Sr₂NI [R3̄m]
functional: r²SCAN+rVV10
volume: 27 Å^3/atom
observed: volume 26.69 Å³/atom (150 K, diffraction)

Sr2GaOsO6 [P4/mmm]
functional: r2SCAN meta-GGA
max. atomic moment: 1.17 μB
saturation magnetisation μ_0M_s: 0.00 T
energy of the lowest non-ferromagnetic order relative to the ferromagnetic state: -234 meV per magnetic atom

CoNa₂O₃ [Cmcm]
functional: r2SCAN meta-GGA
ρ: 3.56 g/cm3
energy above the lowest-energy combination of other phases: 50 meV atom⁻¹
crystal binding energy relative to isolated atoms: 3.99 eV atom⁻¹

LiGeI3 [P3m1]
functional: r²SCAN+D4
calculated smallest direct bandgap minus fundamental bandgap of an isolated layer: 0.00 eV
IP of the freestanding monolayer: 6.56 eV
vacuum level offset ΔE_vac between the two sides of an isolated layer: 1.25 eV
calculated band gap increase from bulk to freestanding monolayer: -0.05 eV
net sheet magnetisation of a free-standing layer: 0 μB per nm²